{"formula": "BaSi2", "sg": "P4332", "xc": "SevenNet-0 (machine-learned potential)", "remark": "without LO-TO splitting", "highest zone-center phonon [cm-1]": 264, "measured": "BaSi2 (orthorhombic, Pnma): highest zone-centre phonon 486 cm⁻¹ (film, Raman microscopy)"}
{"formula": "Sb2S7", "sg": "P-1", "xc": "PET-OMAD-S+D3(BJ) (machine-learned potential)", "remark": "without LO-TO splitting", "highest zone-center phonon [cm-1]": 442}
{"formula": "Ni-Ir-Cu compound NiIr2Cu3", "sg": "Pmmm", "xc": "SevenNet-l3i5 (machine-learned potential)", "remark": "without LO-TO splitting", "highest zone-center phonon [cm-1]": 205}
{"formula": "NbPSe", "sg": "P4/nmm", "xc": "PET-OMat-S (machine-learned potential)", "remark": "without LO-TO splitting", "highest zone-center phonon [cm-1]": 356}
{"formula": "ScIn2Al2As5 (scandium indium aluminum arsenide)", "sg": "R3m", "xc": "PET-OMAD-S (machine-learned potential)", "remark": "without LO-TO splitting", "highest zone-center phonon [cm-1]": 356}
{"formula": "Mo-Ni compound MoNi3", "sg": "P6_3/mmc", "xc": "GAM", "remark": "without LO-TO splitting", "highest zone-center phonon [cm-1]": 274}
{"formula": "C16H8N2", "sg": "P-1", "xc": "HSE06+D3(BJ)", "remark": "doubtful: the cell isn't fully relaxed; without LO-TO splitting", "highest zone-center phonon [cm-1]": 3235}
{"formula": "CsZnP (cesium zinc phosphide)", "sg": "P-6m2", "xc": "BEEF-vdW", "remark": "without LO-TO splitting", "highest zone-center phonon [cm-1]": 284}
{"formula": "TaTiW2Si4C8", "sg": "Cm", "xc": "PET-OMAD-S (machine-learned potential)", "remark": "without LO-TO splitting", "highest zone-center phonon [cm-1]": 791}
{"formula": "BaGe4O9", "sg": "P321", "case": "+1.6% biaxial strain in the (11-20) plane", "xc": "GGA-PBEsol", "remark": "without LO-TO splitting", "highest zone-center phonon [cm-1]": 868}
{"formula": "Ta3PbC", "sg": "Cmcm", "xc": "HSE", "remark": "without LO-TO splitting", "highest zone-center phonon [cm-1]": 762}
{"formula": "SrCa4Mg", "sg": "P4/mmm", "xc": "WC", "remark": "without LO-TO splitting", "highest zone-center phonon [cm-1]": 205}
{"formula": "Hf3AlAs (hafnium aluminum arsenide)", "sg": "Cmcm", "xc": "GGA-PBEsol", "remark": "without LO-TO splitting", "highest zone-center phonon [cm-1]": 304}
{"formula": "Y5CN4", "sg": "I4/m", "xc": "PET-OMAD-S (machine-learned potential)", "remark": "without LO-TO splitting", "highest zone-center phonon [cm-1]": 488}
{"formula": "Nb4MnCrB4", "sg": "P4/m", "xc": "GGA-PBEsol", "remark": "without LO-TO splitting", "highest zone-center phonon [cm-1]": 687}
{"formula": "U-Ni-Al compound UNi2Al3", "sg": "P6/mmm", "xc": "MACE-MPA-0 (machine-learned potential)", "remark": "not the ground state; without LO-TO splitting", "highest zone-center phonon [cm-1]": 478}
{"formula": "ZnHgSSe", "sg": "P3m1", "xc": "r²SCAN", "remark": "without LO-TO splitting", "highest zone-center phonon [cm-1]": 297}
{"formula": "U-Pd-Al compound UPd2Al3", "sg": "P6/mmm", "xc": "r²SCAN", "remark": "not the ground state; doubtful; without LO-TO splitting", "highest zone-center phonon [cm-1]": 448}
{"formula": "Y2Pt2O5 (yttrium platinum oxide)", "sg": "P4_2/m", "xc": "PET-OMat-S (machine-learned potential)", "remark": "without LO-TO splitting", "highest zone-center phonon [cm-1]": 617}
{"formula": "CaRhC", "sg": "P42/mmc", "xc": "SevenNet-l3i5 (machine-learned potential)", "remark": "doubtful: it relaxed to a cell whose proportions differ from the given one's by over 8%; without LO-TO splitting", "highest zone-center phonon [cm-1]": 672}
{"formula": "BeCdSi2As4", "sg": "I-4", "xc": "HSE", "remark": "without LO-TO splitting", "highest zone-center phonon [cm-1]": 483}
{"formula": "CoAg2Sn4", "sg": "C2/m", "xc": "GGA-PBEsol", "remark": "without LO-TO splitting", "highest zone-center phonon [cm-1]": 245}
{"formula": "Y-Au-Hg compound Y4AuHg", "sg": "P4/mmm", "xc": "GGA-PBEsol", "remark": "without LO-TO splitting", "highest zone-center phonon [cm-1]": 149}
{"formula": "La3Au2Si4 (lanthanum gold silicide)", "sg": "C2/m", "xc": "GGA-PBEsol", "remark": "without LO-TO splitting", "highest zone-center phonon [cm-1]": 396}
{"formula": "YSc2InP (yttrium scandium indium phosphide)", "sg": "P4/mmm", "xc": "SevenNet-0 (machine-learned potential)", "remark": "without LO-TO splitting", "highest zone-center phonon [cm-1]": 459}
{"formula": "AuBiO2 (gold bismuth oxide)", "sg": "P6_3/mmc", "xc": "MACE-MPA-0 (machine-learned potential)", "remark": "without LO-TO splitting", "highest zone-center phonon [cm-1]": 519}
{"formula": "C6H6BrN", "sg": "P2_1/m", "case": "at 6 gigapascals", "xc": "PET-OMAD-S+D3(BJ) (machine-learned potential)", "remark": "without LO-TO splitting", "highest zone-center phonon [cm-1]": 3118}
{"formula": "LuNi2 Laves phase", "sg": "Fd-3m", "xc": "r²SCAN", "remark": "without LO-TO splitting", "highest zone-center phonon [cm-1]": 287}
{"formula": "Mo-Mn-Cr-Ni compound Mo4Mn5CrNi2", "sg": "C2/m", "xc": "GGA-PBEsol", "remark": "without LO-TO splitting", "highest zone-center phonon [cm-1]": 380}
{"formula": "LaAuO2 (lanthanum gold oxide)", "sg": "P2/c", "xc": "GGA-PBEsol", "remark": "without LO-TO splitting", "highest zone-center phonon [cm-1]": 551}
{"formula": "Ir6Ge2Si", "sg": "P-62m", "xc": "GGA-PBEsol", "remark": "without LO-TO splitting", "highest zone-center phonon [cm-1]": 335}
{"formula": "BaCa2Pb", "sg": "Cmcm", "xc": "AM05", "remark": "without LO-TO splitting", "highest zone-center phonon [cm-1]": 176}